Simulation summary

r2SCAN predicts that monoclinic La₂N₃V₂ in C2/m, No. 12 has a mean atomic volume of 14.7 Å³/atom.
r2SCAN gives Sc3Ni2Zn4 in C2/m a mean atomic volume of 15.9 Å³/atom.
r2SCAN predicts that monoclinic Ga₃Nb₇ in C2/m, No. 12 has a mean atomic volume of 17.0 Å³/atom.
r²SCAN+rVV10 gives monoclinic (NH₄)₂SrFe(CN)₆·2H₂O in C2/c, No. 15 a mean atomic volume of 10.8 Å³/atom. Experiment gives it a volume of 11.07 Å³/atom (150 K, diffraction).
r2SCAN gives tetragonal Ga₃MgNi₁₂ in P4/mmm, No. 123 a mean atomic volume of 11.2 Å³/atom.
r²SCAN+rVV10 gives Na2HgPdCl6 in P1 a mean atomic volume of 24.7 Å³/atom.
r2SCAN gives Y3Pd8Ag in R3m a mean atomic volume of 18.2 Å³/atom.
r²SCAN+rVV10 predicts that AgPdBr3 in P-1 has a mean atomic volume of 26.3 Å³/atom.
r2SCAN predicts that monoclinic AgNaO₆P₂ in C2/c, No. 15 has a mean atomic volume of 12.4 Å³/atom.
r2SCAN gives tetragonal AsPd₁₂Zn₃ in P4/mmm, No. 123 a mean atomic volume of 14.7 Å³/atom.
r2SCAN gives Ca6Pb2NH in Fm-3m a mean atomic volume of 24.0 Å³/atom.
r2SCAN predicts that bcc caesium has a mean atomic volume of 123.6 Å³/atom. Measurements on Cs (Im-3m) find a volume of 111.66 Å³/atom (78 K, diffraction).
r2SCAN predicts that orthorhombic Fe₂Pt₆V in Fmmm, No. 69 has a mean atomic volume of 14.4 Å³/atom.
r²SCAN+rVV10 gives tetragonal BiGa₂La in P4/mmm, No. 123 a mean atomic volume of 24.8 Å³/atom.
r2SCAN gives rhombohedral CdK₂O₆Se₂ in R3̄m, No. 166 a mean atomic volume of 16.1 Å³/atom. Experimentally, it has a volume of 16.14 Å³/atom (298 K, diffraction).
r²SCAN+rVV10 gives rhombohedral Br₆InLiSr₂ in R3, No. 146 a mean atomic volume of 33.9 Å³/atom.